Simulation summary

| crystal | symmetry | system | method | remark | result | measured |
|---|---|---|---|---|---|---|
| ScAl3C3 | P63/mmc | - | PET-MAD-S 1.6 (machine-learned potential) | - | volume 12 Å³/atom | volume 11.68 Å³/atom (diffraction) |
| InBNP | P3m1 | - | GGA-PBEsol | without LO-TO splitting | top optical phonon 928 cm-1 | - |
| SrAl2HfO6 | P4/mmm | at 6 GPa | r2SCAN meta-GGA | - | theoretical band gap 2.5 eV | - |
| A15 Cr3Pt | - | input geometry: Pm-3n | vdW-DF-C09 | doubtful: it includes the strain energy of another functional's geometry | energy relative to the P63/mmc structure -12.05 meV/atom | - |
| chalcopyrite CdSiAs2 | I-42d | - | GGA-PBE | - | volume 25 Å³/atom | - |
| strontium titanate (SrTiO3) | Amm2 | - | HSE06 hybrid DFT | - | theoretical band gap 3.3 eV | SrTiO3 (cubic perovskite, Pm-3m): band gap 3.18 eV |
| Hf2ZrNb2N5 | I4mm | +1.6% biaxial strain in the (100) plane | PET-MAD-S 1.6 (machine-learned potential) | - | energy relative to the unstrained cell 7.574 meV/atom; mean in-plane stress, positive in tension 6.526 GPa | - |
| Cu6InBi | Pmm2 | +3% biaxial strain in the (001) plane | PBEsol+D3 | - | density of states within about 0.2 eV of the Fermi level 0.301 states/eV per atom | - |
| Ba3Ta2VO9 | P-3m1 | - | PBE+U | - | largest spin moment on one atom 2.560 μB | - |
| CaPt2Al9 | P6/mmm | +2% biaxial strain in (0001), no Poisson relaxation | GGA-PBE | - | mean distance to the nearest neighbour 2.668 Å; shortest distance from Ca to its first shell of neighbours 3.539 Å; longest distance from Ca to its first shell of neighbours 3.539 Å | - |
| Nb3MoO8 | Cmmm | - | r2SCAN meta-GGA | - | net moment 0.2 μB/atom | - |
| PtTa4C4Sn | P3m1 | - | r2SCAN+rVV10 | - | density of states within about 0.2 eV of the Fermi level 0.554 states/eV per atom | - |
| lithium metaplumbate (Li2PbO3) | Cmc21 | lattice parameters set to Li2GeO3 values | GGA-PBEsol | - | theoretical smallest direct gap 0.964 eV | - |
| CdI2-type hafnium disulfide | - | biaxial ε∥ = +3%, (0001) plane | PBE0 | - | theoretical band gap 2.6 eV | HfS2 (P-3m1): band gap 1.96 eV (n-type) |
| Rb3Cl2I | P-6m2 | - | MACE-MPA-0+D3(BJ) (machine-learned potential) | - | lowest optical phonon at the zone centre (negative if imaginary) 42.44 cm⁻¹ | - |
| Ag2V3S6Te | P-62m | uniaxially strained by +1.2% along [1-100] | PET-OMat-S (machine-learned potential) | - | energy relative to the unstrained cell 0.812 meV/atom; uniaxial stress, positive in tension 1.252 GPa | - |
| Mg5Tb5Gd4Au4 | P4/mmm | - | PBE+U | - | volume 27 Å³/atom | - |
| CsLiCoF4 | P4/mmm | - | r2SCAN+rVV10 | - | net moment 0.0 μB/atom | - |
| CaMg2 | P63/mmc | - | GGA-PBEsol | doubtful: the k-mesh, or the interpolation on it, may be too coarse | lattice constant a 6.229 Å; lattice constant c 9.863 Å | a = 6.261, c = 10.157 Å (293 K, diffraction) |
| Co3CAs | Cmcm | - | GGA-PBE | - | lattice constant a 2.992 Å; lattice constant b 9.794 Å; lattice constant c 7.152 Å | - |
| Ti2PtNiGe2 | P-4m2 | - | SevenNet-l3i5+D3(BJ) (machine-learned potential) | - | bulk modulus 171 GPa | - |
| 8H-zinc sulfide | P63mc | - | GGA-PBE | - | lattice constant a 3.846 Å; lattice constant c 25.15 Å; density 4.019 g/cm³; mean distance to the nearest neighbour 2.355 Å; shortest distance from Zn to its first shell of neighbours 2.355 Å; longest distance from Zn to its first shell of neighbours 2.360 Å | a = 3.82, c = 24.96 Å (8H); ZnS (wurtzite, P63mc): density 4.1 g/cm³ (synthetic) |
| Pd8Ge3Si | Pmm2 | pressure: 4 GPa | DFT-LDA | - | density of states within about 0.4 eV of the Fermi level 0.429 states/eV per atom | - |
| Ba3ZrTi2S9 | P4mm | - | r2SCAN meta-GGA | - | density 4.170 g/cm³; mean distance to the nearest neighbour 2.589 Å; lattice constant a 4.895 Å; lattice constant c 14.75 Å; mean distance from the S site to its first shell of neighbours 2.442 Å | - |
| SnSiO3 | R-3 | - | PBE0@PBE | - | theoretical band gap 3.2 eV | - |
| Mn2FeNi | P4/mmm | uniaxially strained by -1.5% along [110] | MEAM (force field) | - | volume 12 Å³/atom | - |
| Ir2Al9 | P21/c | -3.6% uniaxial strain along [001], other dimensions held | GGA-PBE | - | density of states within about 0.4 eV of the Fermi level 0.213 states/eV per atom; energy relative to the unstrained cell 15.73 meV/atom; uniaxial stress, positive in tension -8.686 GPa | - |
| W2SSe3 | Pmm2 | - | DFT-LDA | doubtful: it includes the strain energy of another functional's geometry | energy relative to the Pmn21 order 0.719 meV/atom | - |
| FeAu2Ni | P4/mmm | - | r2SCAN meta-GGA | doubtful: it includes the strain energy of another functional's geometry | energy of formation 0.1 eV/atom | - |
| manganese sulfide (MnS) | R-3m | biaxial ε∥ = +3%, (10-10) plane | GGA-PBEsol | - | strain normal to the (10-10) plane -2.189 % | - |
| CdCuS2 | P3m1 | - | GGA-PBEsol | - | density of states within about 0.2 eV of the Fermi level 0.538 states/eV per atom; mean Fermi velocity 3.624 10⁵ m/s | - |
| A-type lanthanum oxide | - | - | GGA-PBEsol | - | lowest optical phonon at the zone centre (negative if imaginary) 104.0 cm⁻¹; mean electronic relative permittivity 4.868 | electronic permittivity 4 (from refractive index squared) |